compound	symmetry	case	method	remark	result	measured
Te	Pm-3m	-	PBE+D3	-	DOS near E_F (about ±0.4 eV) 0.572 states/eV per atom; energy relative to the P3121 phase 26.51 meV/atom	-
Zr₃Si	#86	-	r²SCAN+SOC	-	DOS near E_F (about ±0.4 eV) 0.919 states/eV per atom	-
NbSSe	#187	ε_[0001] = -3%, uniaxial	DFT-LDA	doubtful	DOS near E_F (about ±0.4 eV) 0.701 states/eV per atom	-
CuO (cupric oxide)	#129	-	rev-vdW-DF2	-	DOS near E_F (about ±0.4 eV) 0.496 states/eV per atom	-
MoSi₇C₈	#160	-	GFN1-xTB (tight binding)	-	DOS near E_F (about ±0.4 eV) 0.124 states/eV per atom	-
VTiO₄	#7	ε_[010] = -2.25%, uniaxial	GGA-PBE	-	DOS near E_F (about ±0.4 eV) 0.355 states/eV per atom; spin polarization near the Fermi level 92.09 %; largest local magnetic moment (spin contribution) 0.913 μB	-
Ga2SbB3N6	P3m1	-	GGA-PBE	-	DOS near E_F (about ±0.4 eV) 0.141 states/eV per atom	-
Ge₂Au₂Te₅	#164	P-3m1 ordered phase, 0% dissimilar pairs	vdW-DF-cx	-	DOS near E_F (about ±0.4 eV) 0.538 states/eV per atom	-
MnP-type NiSi	Pnma	-	revTPSS	-	DOS near E_F (about ±0.4 eV) 0.264 states/eV per atom	-
Ba3Sn2Te7	I4/mmm	-	optB88-vdW	doubtful	DOS near E_F (about ±0.4 eV) 0.353 states/eV per atom	-
AuCuSn2	C2/m	-3% uniaxial strain along [001], other dimensions held	GGA-PBE	-	DOS near E_F (about ±0.4 eV) 0.364 states/eV per atom; tension-positive uniaxial stress -4.919 GPa	-
Pt₃Sc₂Si₂	#55	-	r²SCAN	-	DOS near E_F (about ±0.4 eV) 0.208 states/eV per atom	-
VSnS3Se	P21/m	+1.5% uniaxial strain along [001]	DFT-LDA	-	DOS near E_F (about ±0.4 eV) 0.595 states/eV per atom; spin polarization near the Fermi level 39.12 %; largest local magnetic moment (spin contribution) 0.931 μB	-
MoWNb₂S₈	#25	biaxially strained by +2% in the (010) plane	DFT-LDA	-	DOS near E_F (about ±0.4 eV) 0.389 states/eV per atom	-
ReV₃S₆Se₂	#156	-	PBE+D3(BJ)	-	DOS near E_F (about ±0.4 eV) 0.607 states/eV per atom; spin polarization near the Fermi level -12.56 %; largest local magnetic moment (spin contribution) 0.707 μB	-
V₃NbS₈	#12	-	DFT-LDA	-	DOS near E_F (about ±0.4 eV) 0.706 states/eV per atom; spin polarization near the Fermi level 11.82 %; largest local magnetic moment (spin contribution) 0.571 μB	-
Sn₃C₂Ge	#8	-	GGA-PBEsol	-	DOS near E_F (about ±0.4 eV) 0.179 states/eV per atom	-
Ta₄Fe₂S₅Se₅	#8	opposite spins on successive (001) layers	DFT-LDA	-	DOS near E_F (about ±0.4 eV) 0.429 states/eV per atom; largest local magnetic moment (spin contribution) 0.001 μB	-
SbNiO3	P4mm	on the lattice of SbMnO3	rev-vdW-DF2	-	DOS near E_F (about ±0.4 eV) 0.494 states/eV per atom; largest local magnetic moment (spin contribution) 0.659 μB	-
ZrNb2V3N6	P3m1	-	GGA-PBE	-	DOS near E_F (about ±0.4 eV) 0.406 states/eV per atom	-
W3NbSSe7	P3m1	-	DFT-LDA	-	DOS near E_F (about ±0.4 eV) 0.216 states/eV per atom	-
Al₃Zr₄C₆	#194	ε_[0001] = -1.5%, uniaxial	r²SCAN	-	DOS near E_F (about ±0.4 eV) 0.084 states/eV per atom; strain energy 3.222 meV/atom; tension-positive uniaxial stress -5.498 GPa	-
TiW₂NbSe₈	#156	-	GGA-PBEsol	-	DOS near E_F (about ±0.4 eV) 0.348 states/eV per atom	-
BiReO₄	#63	ε_[001] = -1%, uniaxial	DFT-LDA	-	DOS near E_F (about ±0.4 eV) 0.232 states/eV per atom; strain energy 0.842 meV/atom; tension-positive uniaxial stress -1.820 GPa	-
VWNb₂O₈	#35	biaxially strained by -1.5% in the (001) plane	LAK	-	DOS near E_F (about ±0.4 eV) 0.231 states/eV per atom; spin polarization near the Fermi level 37.97 %; largest local magnetic moment (spin contribution) 2.037 μB	-
Fe₃Mn₃HfSiGe₅	#3	-	GGA-PBEsol	-	DOS near E_F (about ±0.4 eV) 0.686 states/eV per atom; spin polarization near the Fermi level -24.91 %; largest local magnetic moment (spin contribution) 1.783 μB	-
Zr2CN	R-3m	-	GGA-PBE	-	DOS near E_F (about ±0.4 eV) 0.257 states/eV per atom	-
NbS₂ (niobium disulfide)	-	atomically thin sheet	GGA-PBE	-	DOS near E_F (about ±0.4 eV) 0.518 states/eV per atom	-
GaTh	#62	ε_[001] = +1.5%, uniaxial	GGA-PBEsol	-	DOS near E_F (about ±0.4 eV) 0.882 states/eV per atom; strain energy 2.120 meV/atom; tension-positive uniaxial stress 1.805 GPa	-
PdCrO2	C2/m	-1% biaxial strain in the (001) plane	GGA-PBEsol	-	DOS near E_F (about ±0.4 eV) 0.329 states/eV per atom; largest local magnetic moment (spin contribution) 2.499 μB; strain energy 2.047 meV/atom; mean biaxial stress (tension positive) -2.697 GPa	PdCrO2 (R-3m): ordered moment 2.2 μB (for Cr, at 2 K, by neutron diffraction, on a single crystal)
La₅Si₅I₃	#12	-3% biaxial strain parallel to (001), zero out-of-plane strain	GGA-PBEsol	-	DOS near E_F (about ±0.4 eV) 0.366 states/eV per atom; strain energy 19.70 meV/atom; mean biaxial stress (tension positive) -4.017 GPa	-
Mo₄ZrRuN₆	#156	ε_[1-100] = +2%, uniaxial	GGA-PBE	-	DOS near E_F (about ±0.4 eV) 0.553 states/eV per atom; strain energy 4.008 meV/atom; tension-positive uniaxial stress 6.381 GPa	-